DFT results

Ce3ZrO8 in C2/c, monoclinic, +3.6% biaxial strain in the (010) plane; r²SCAN+SOC; calculated Eg (direct) 1.918 eV
B20 RuGe in P213; GW (G₀W₀@PBE) (remark: doubtful: the step to a band edge, which was taken from another method's bands, may not hold here); calculated Eg (direct) 0.340 eV; vs measured: band gap 0.15 eV (B20 cubic, ceramic, electrical resistivity)
WNb3 in Pmma, orthorhombic; DFT (PBEsol); average volume per atom 16.9 A^3/atom
W4Ni2B in Fd-3m; DFT (PBE); net spin moment 0.00 μB per atom
TaSiC2 in P3m1; DFT (PBEsol); a-axis length 3.214 Å; cell length c 16.32 Å; mass density 7.950 g/cm³; mean NN distance 1.959 Å; distance from carbon to the closest atom in its first coordination shell 1.878 Å; largest C–ligand distance in the first coordination shell 2.131 Å
W3MoSe4Te4 in Pmm2, orthorhombic, -1% uniaxial strain along [001]; PBE+D3(BJ); average volume per atom 22.0 A^3/atom
KLuCo2F8 in I422, tetragonal; DFT (r2SCAN); net spin moment 0.50 μB per atom
α-gallia in R-3c, rhombohedral, -1.5% biaxial strain in the (11-20) plane, other dimensions held; DFT (PBE); conduction-band effective mass 0.22 m₀; vs measured: Ga2O3 (alpha (corundum, rhombohedral), R-3c): electron mass 0.316 m_e (film, along c, infrared ellipsometry)
Te2MoO9 in Cmmm, orthorhombic; PET-OMAD-S (machine-learned potential); modulus of rigidity (Hill average) 89.45 GPa; Hill-averaged Young's modulus 218.3 GPa
ordered HgS0.5Te0.5 in P-4m2, tetragonal, +1.5% uniaxial strain along [001], other dimensions held; Stillinger-Weber (force field); strain energy 1.428 meV atom⁻¹; tension-positive uniaxial stress 1.042 GPa
BAl3N4 in Cm, monoclinic; HSE03; calculated Eg (direct) 5.076 eV
Cr2F5 (dichromium pentafluoride) in C2/c, monoclinic; DFT (r2SCAN); maximum spin magnetic moment on a single atom 3.003 μB; vs measured: ordered moment 2.66 μB (for Cr, 2 K, neutron powder diffraction)
Mg2GeHgO4 in R3m, rhombohedral; PBE+D3(BJ); a-axis length 3.074 Å; cell length c 36.58 Å; mass density 6.419 g/cm³; mean NN distance 2.077 Å
SnZnS2 in R-3m, +2% uniaxial strain along [0001]; DFT (LDA); calculated Eg (direct) 0.925 eV
chalcopyrite CGSe, -0.5% uniaxial strain along [001]; PBEsol+D3(BJ); average volume per atom 21.5 A^3/atom; vs measured: unstrained CuGaSe2 (I-42d): volume 21.76 Å³/atom (293 K, diffraction)
AlGa2BN4 in Cm, monoclinic, at 5 GPa; DFT (PBEsol); calculated Eg (direct) 2.931 eV